wurtzite CdSe (#186) | DFT-r2SCAN | volume 28.9 Å³/atom; vs observed: volume 28.05 Å³/atom (diffraction)
TiSnTaS₆ (#156), -1% biaxial strain in the (0001) plane | r2SCAN+D3(BJ) | volume 20.2 Å³/atom
TlGaPAs (#25) | PET-MAD-S 1.6 (machine-learned potential) | volume 25.1 Å³/atom
In₂AlN₂As (#156) | DFT (LDA) | calculated band gap 0.00 eV
GeFe₂O₄ (#121) | PET-OMat-S (machine-learned potential) (remark: not the ground state; doubtful: it relaxed to a cell whose proportions differ from the given one's by over 8%) | shear modulus (Hill average) 24.37 GPa | Young's modulus (Hill average) 66.08 GPa | elastic constant C11 143.6 GPa | elastic constant C12 90.42 GPa | elastic constant C13 68.07 GPa | elastic constant C33 63.68 GPa
SnS, 2D slab | DFT-r2SCAN | ionization energy 4.83 eV
LaSc₂S₄I (#123) | PET-MAD-S 1.6 (machine-learned potential) | elastic constant C44 0.78 GPa | Poisson's ratio (Hill average) 0.422 | longitudinal speed of sound in a polycrystal 4.356 km/s | transverse speed of sound in a polycrystal 1.600 km/s | elastic Debye temperature 172.2 K
Pt₃CoSi₄ (#11), +3% biaxial strain in the (010) plane | DFT-PBEsol | volume 14.3 Å³/atom
brookite TiO₂ | DFT-HSE06 | calculated band gap 3.83 eV; vs observed: band gap 3.2 eV (brookite, direct)
SiO2 (C2) | PBE+D3(BJ) | energy of formation -2.69 eV/atom; vs observed: SiO2 (amorphous, vitreous): formation enthalpy -903.49 kJ/mol, or -3.1213 eV/atom (298 K)
AlSc₂N₃ (#164) | DFT-r2SCAN | volume 10.4 Å³/atom
Tl3AsSe3 (R3m) | revPBE | hole mass (harmonic mean over directions) 0.417 m_e
Zr2TiPdSi4 (Pm) | DFT-r2SCAN | volume 16.2 Å³/atom
rock-salt LiBr, at 5 GPa | DFT-PBEsol | calculated band gap 5.51 eV; vs observed: LiBr (NaCl structure, Fm-3m) at ambient pressure: band gap 7.6 eV
PtNiGe₂ (#31), +3% uniaxial strain along [001], other dimensions held | DFT-PBE | mean distance to the nearest neighbour 2.471 Å | shortest distance from Ge to its first shell of neighbours 2.455 Å | longest distance from Ge to its first shell of neighbours 2.712 Å
InAl₂Sb₃ (#156), at 1.5 GPa | PET-MAD-S 1.6 (machine-learned potential) | volume 30.3 Å³/atom
rock-salt BaTe (#225) | DFT-PBEsol | volume 42.2 Å³/atom; vs observed: volume 42.62 Å³/atom (diffraction)
HgSiCS (#156) | DFT-PBEsol (remark: without LO-TO splitting) | top optical phonon 647 cm-1
Na₂H₂OTe (#6), -3% uniaxial strain along [010], other dimensions held | DFT-PBE | calculated band gap 1.33 eV
rhombohedral GeSe (#160) | DFT-PBE | volume 23.7 Å³/atom; vs observed: GeSe (Pnma): volume 22.57 Å³/atom (diffraction)
NbW2Si6 (C222), +1% uniaxial strain along [100] | PW91 | density of states within about 0.2 eV of the Fermi level 0.248 states/eV per atom
Mg2CdO3 (C2/m), +1.5% biaxial strain in the (100) plane | DFT (LDA) | energy relative to the unstrained cell 4.409 meV/atom | mean in-plane stress, positive in tension 4.390 GPa
Hf₂ZrS₆ (#12) | PBE+D3(BJ) | calculated band gap 0.77 eV
TiSnS2Se2 (Cm), -2.4% uniaxial strain along [100] | DFT-PBE | longest distance from S to its first shell of neighbours 2.697 Å | mean transverse strain 0.676 %